Crystal & Space group & Case & Functional & Remark & Result & lab value \\
\hline
AuAlB4 & P6/mmm, #191 & at p = 3 GPa & DFT-HSE06 & - & density of electronic states g(E) within roughly 0.2 eV on either side of the Fermi level 0.095 states/eV per atom & - \\
C14H14NiO16 & P-1 & - & DFT-HSE06 & - & magnetic moment per atom 0.04 μB/atom & - \\
SnZrSe2Te2 & P-3m1, #164 & - & HSE06+D3(BJ) & - & calculated bandgap 0.00 eV & - \\
K9NTe3 & Pm-3m & - & DFT-PBEsol & - & polycrystalline Poisson's ratio ν (Hill average) 0.291; longitudinal wave speed cL in a polycrystal 3.171 km/s; S-wave velocity of the polycrystalline material 1.722 km/s; Debye temperature from elastic wave velocities 173.3 K & - \\
Se2S & P21, #4 & under biaxial strain of -2.4% in the (001) plane & HSE06+D3 & - & lattice parameter a 4.273 Å; unit-cell edge length b 8.480 Å; c 4.709 Å; ρ 3.698 g/cm³; mean distance to the closest neighbouring atom 2.201 Å; smallest first-neighbour distance of selenium 2.200 Å & - \\
SrHOCl & P63mc & +0.75% biaxial strain in the (11-20) plane & DFT-PBEsol & - & average volume per atom 18.2 Å3/atom & - \\
Nb2Ti2Si3 & R-3m, #166 & - & OFR2 & - & average volume per atom 16.8 Å3/atom & - \\
gold monoiodide & Cmcm, #63 & - & rev-vdW-DF2 & - & compression modulus 13 GPa & AuI (P42/ncm): bulk modulus 18.1 GPa (295 K, synchrotron powder XRD in a diamond-anvil cell to 3.3 GPa) \\
Lu6O3N2 & C2/m, #12 & under biaxial strain of +0.75% in the (100) plane & DFT-r2SCAN & - & density of electronic states g(E) within roughly 0.4 eV on either side of the Fermi level 0.332 states/eV per atom; E_strain 1.556 meV atom⁻¹; direction-averaged in-plane stress σip (positive for tension) 2.308 GPa & - \\
Mo2V3Al2 & R-3m, #166 & - & DFT-HSE06 & - & density of electronic states g(E) within roughly 0.2 eV on either side of the Fermi level 0.499 states/eV per atom & - \\
potassium tetrafluoronickelate & I4/mmm, #139 & - & MS0 & not the ground state; doubtful: the run may have ended in a false, metastable or unconverged electronic or spin state & max. atomic spin moment ms 0.619 Bohr magnetons & ordered moment 2 μB (K2NiF4 type, for Ni) \\
AlRhSr2 & R3m, #160 & - & DFT-PBEsol & - & average volume per atom 32.1 Å3/atom & - \\
Al2ZnNi5 & Cmmm, #65 & - & DFT-PBEsol & - & optical reflectance for 589 nm light 63.19 %; refractive index at 589 nm 2.174; optical extinction coefficient at a wavelength of 589 nm 3.681; refractive index at 193 nm 1.679; optical extinction coefficient at a wavelength of 193 nm 2.144 & - \\
CH2ClI & Pna21 & -0.5% biaxial strain in the (001) plane & rVV10 & - & hole conductivity effective mass (directional harmonic mean) 2.595 m₀; E_strain 0.032 meV atom⁻¹; direction-averaged in-plane stress σip (positive for tension) -0.015 GPa & - \\
C4H3Cl2NS & P21/c, #14 & - & MS2 & - & calculated bandgap 3.48 eV & - \\
β-acetonitrile (methyl cyanide) & Cmc21, #36 & - & rVV10 & - & average volume per atom 9.4 Å3/atom & volume 10.74 Å³/atom (206 K, diffraction) \\